Task: estimate the r2SCAN result for cubic Ti$_{6}$RhGa intermetallic in No. 210.
Answer: modulus of rigidity 53 GPa and Young's modulus of elasticity 141 GPa

Task: estimate the HSE06 result for Al7As3P2S3 in Pmc21.
Answer: calculated band-gap energy 2.83 eV

Q: What does r2SCAN give for monoclinic LaWO$_{4}$Cl in No. 14?
A: The calculated band-gap energy is 3.39 eV.

Task: estimate the r2SCAN result for the tetragonal LaBiO$_{2}$Se (114) surface in No. 141.
Answer: γ$_{surf}$ 0.64 J/m2

Q: What does HSE06 give for monoclinic Ge$_{3}$O$_{5}$(OH)$_{2}$ in No. 5?
A: The calculated smallest direct band-gap energy E$_{g}$,dir is 4.35 eV.

Q: What does r2SCAN give for hexagonal Tl$_{2}$S (thallium(I) sulfide) in No. 194?
A: The mean atomic volume is 31.7 Å^3/atom.
Experimentally, Tl2S (R3) has a volume of 28.91 Å³/atom (diffraction).

Task: estimate the r2SCAN+rVV10 result for LaGaSb2 in C2221.
Answer: magnetic moment 0.00 Bohr magnetons per atom

Task: estimate the r2SCAN result for FeB2 in Pmma.
Answer: density 5.54 g cm⁻³, signed distance to the hull of all other phases (positive above) 89 meV/atom, atomisation energy per atom 5.77 eV atom⁻¹ and total DOS at the Fermi energy 0.35 per eV per atom

Q: What does r2SCAN+rVV10 give for monoclinic barium iron sulfide (Ba$_{2}$FeS$_{4}$) in No. 11?
A: The mean atomic volume is 25.7 Å^3/atom.

Q: What does r2SCAN+U give for Mn2Cr5SbO12 in P-1?
A: The calculated smallest direct band-gap energy E$_{g}$,dir is 1.72 eV.

Q: What does r2SCAN give for the monoclinic Be$_{2}$GaSi$_{2}$N$_{5}$ (10-1) surface in No. 4?
A: The IP is 6.23 eV.

Q: What does r2SCAN+U give for LiMgAsO4 in Pnma?
A: The magnetic moment is 0.00 Bohr magnetons per atom.

Task: estimate the r2SCAN result for the (001) surface of Ta5Zn in P21/m (remark: on (001), nearest to Zn).
Answer: r2SCAN H$_{2}$O(g) dissociative chemisorption barrier 0.54 eV, H$_{2}$O dissociation barrier relative to the adsorbed molecule at the r2SCAN level 0.93 eV and TS energy for H$_{2}$O bond scission calculated with the r2SCAN meta-GGA 0.54 eV

Q: What does r2SCAN give for the (102) surface of Ni2AlSi in P21 (no spin)?
A: The γ$_{surf}$ is 1.46 J/m2.

Q: What does r2SCAN give for cubic CuZn$_{4}$S$_{4}$Cl in No. 198?
A: The incompressibility is 67 GPa.

Q: What does PBEsol give for a (010)-oriented surface of orthorhombic niobium molybdenum nitride (NbMoN$_{3}$) in No. 63?
A: The γ$_{surf}$ is 1.28 J/m2.